First-principles data

1. Co₂LiRbBr₈ (P-1): r²SCAN+U+rVV10 cell volume per atom 29.1 A^3/atom
2. AlCu₂Ni₃ (P-3m1): r2SCAN cell volume per atom 11.1 A^3/atom
3. La₂Ca₃ (R-3m): r2SCAN cell volume per atom 41.7 A^3/atom
4. LiTlCeBr6 (P-31c): r²SCAN+rVV10 cell volume per atom 33.6 A^3/atom
5. C₆H₈N₂O₂S (P-1): r²SCAN+rVV10 cell volume per atom 9.5 A^3/atom; vs measured: volume = 10.24 Å³/atom (295 K, diffraction)
6. Cu₃Ni₄Ge (Pmma): r2SCAN cell volume per atom 11.1 A^3/atom
7. AuLaCa (I4mm): r2SCAN cell volume per atom 31.1 A^3/atom
8. C₁₇H₁₇NO₄Zn (C2): r²SCAN+rVV10 cell volume per atom 9.6 A^3/atom
9. HgRb₂Cs₂P₂ (R-3m): r²SCAN+rVV10 cell volume per atom 41.4 A^3/atom
10. PuU₃K₄O₁₂ (C2/m): r²SCAN+U cell volume per atom 16.0 A^3/atom
11. Ni3Rh4 (Immm): r2SCAN cell volume per atom 12.7 A^3/atom
12. C4H8CdO6 (P21/c): r²SCAN+rVV10 cell volume per atom 8.8 A^3/atom; vs measured: volume = 9.97 Å³/atom (293 K, diffraction)
13. IrNbSr (P4/nmm): r2SCAN cell volume per atom 25.5 A^3/atom
14. Ag2CuBr3 (P3m1): r²SCAN+rVV10 cell volume per atom 26.5 A^3/atom
15. Rh₂RuV₃ (Cmmm): r2SCAN cell volume per atom 13.6 A^3/atom
16. C21H12 (R3c): r²SCAN+rVV10 cell volume per atom 8.8 A^3/atom; vs measured: volume = 9.33 Å³/atom (277 K, diffraction)
17. AuGeTe2 (Pmm2): r²SCAN+rVV10 cell volume per atom 24.5 A^3/atom
18. SrGaF6 (R-3m): r2SCAN cell volume per atom 12.6 A^3/atom
19. cubic YHO (F-43m): r2SCAN cell volume per atom 12.2 A^3/atom
20. γ-FeO(OH) (Cmc21): r²SCAN+U+rVV10 cell volume per atom 9.2 A^3/atom; vs measured: volume = 9.32 Å³/atom (diffraction)
21. Ir₄ZrSc₃ (R-3m): r2SCAN cell volume per atom 17.0 A^3/atom
22. RbB₃N₂H₁₂ (P2₁/c): r2SCAN cell volume per atom 9.4 A^3/atom; vs measured: volume = 9.68 Å³/atom (298 K, diffraction)
23. CuLaSbO (P4/nmm): r2SCAN cell volume per atom 20.6 A^3/atom
24. ScZnKTe₃ (Cmcm): r²SCAN+rVV10 cell volume per atom 30.4 A^3/atom
25. PtCoW₂ (I4/mmm): r2SCAN cell volume per atom 14.3 A^3/atom
26. SnGe3Cl8 (P1): r²SCAN+rVV10 cell volume per atom 32.2 A^3/atom
27. ScCu₂YO₄ (P-3m1): r2SCAN cell volume per atom 14.0 A^3/atom
28. Yb2Te4O11 (C2/c): r2SCAN cell volume per atom 14.2 A^3/atom
29. ZnNi₄Co₂ (C2/m): r2SCAN cell volume per atom 10.9 A^3/atom
30. Rh₃Mg₂Ge (P-3m1): r2SCAN cell volume per atom 14.1 A^3/atom
31. CdCr2SnO6 (R3): r²SCAN+U cell volume per atom 11.1 A^3/atom
32. Al₃CuSc₂ (P6₃/mmc): r2SCAN cell volume per atom 17.0 A^3/atom